When H2InI3Br2 (P1) is calculated with PBEsol+D3(BJ), the calculated band gap Eg is 1.91 eV.
When AgFr2AsCl6 (Fm-3m) is calculated with r2SCAN+rVV10, the conduction-band effective mass is 0.35 m_0.
We ran DFT (PBEsol) on Rh5W3 (Amm2) (remark: doubtful: the average over energy may be far from the value at the Fermi level itself, and can even change the other way) and found that its D(E) averaged from about 0.2 eV below to about 0.2 eV above EF is 0.806 states/eV per atom.
When Y2GaTe (R-3m) (on the lattice of La2GaTe) is calculated with hybrid DFT (HSE06), the calculated band gap Eg is 0.00 eV.
We ran DFT (PBEsol) on TaHfScO6 (P42nm) (+3% uniaxial strain along [100]) and found that its volume per atom is 12.1 A^3/atom.
We ran DFT (r2SCAN) on HfTiCrN3 (Imm2) and found that its calculated band gap Eg is 0.00 eV.
Measurements on unstrained Li2O (Fm-3m) find a volume of 8.23 Å³/atom (diffraction). We ran PET-OMat-S (machine-learned potential) on alpha-Li2O (-4.5% biaxial strain in the (110) plane) and found that its volume per atom is 7.7 A^3/atom.
We ran rev-vdW-DF2 on ordered In0.75Al0.25Sb (Pmm2) (remark: doubtful: it includes the strain energy of another functional's geometry) and found that its heat of formation is -0.10 eV per atom.
We ran PET-OMat-S (machine-learned potential) on NiMn2Cr (P4/mmm) (+1.5% uniaxial strain along [100]) and found that its energy relative to the unstrained structure is 0.242 meV per atom and its σ (uniaxial, tension positive) is 0.418 GPa.
When Mg2TiGeO6 (R3) is calculated with DFT-LDA (remark: doubtful: it includes the strain energy of another functional's geometry), the MgTiO3–MgGeO3 mixing energy (R-3 endmembers as reference) is 26.24 meV per atom.
When Ag3Ca2 (P-3m1) is calculated with hybrid DFT (HSE06), the bulk modulus K is 29 GPa.
When GeBiTe3 (R-3) (+4.5% uniaxial strain along [1-100]) is calculated with PET-OMat-S+D3(BJ) (machine-learned potential), the energy relative to the unstrained structure is 6.565 meV per atom and the σ (uniaxial, tension positive) is 1.351 GPa.
When AlAgRu4Mo2 (R-3m) is calculated with DFT (r2SCAN), the D(E) averaged from about 0.2 eV below to about 0.2 eV above EF is 0.301 states/eV per atom.
When Fe7CoN2 (I4/mmm) is calculated with DFT (PBEsol), the heat of formation is -0.10 eV per atom.
When Cs2H2SSe (P1) is calculated with DD-RSH-CAM, the calculated band gap Eg is 5.62 eV.
When AgSc2Cd (P4/mmm) is calculated with hybrid DFT (HSE06), the D(E) averaged from about 0.2 eV below to about 0.2 eV above EF is 0.524 states/eV per atom and the average vF is 5.765 10⁵ m/s.